DFT results

[GGA-PBEsol] trigonal InCuSe₂ (P3m1) (remark: without LO-TO splitting): highest zone-center phonon = 225 cm⁻¹; vs experimental value: InCuSe2 (I-42d): highest zone-centre phonon 212 cm⁻¹ (unpolarised far-infrared reflectivity)
[SevenNet-0 (machine-learned potential)] Ge3Si3C2 (Pmm2), at 6 GPa (remark: doubtful: it relaxed to a cell whose proportions differ from the given one's by over 8%; without LO-TO splitting): highest zone-center phonon = 749 cm⁻¹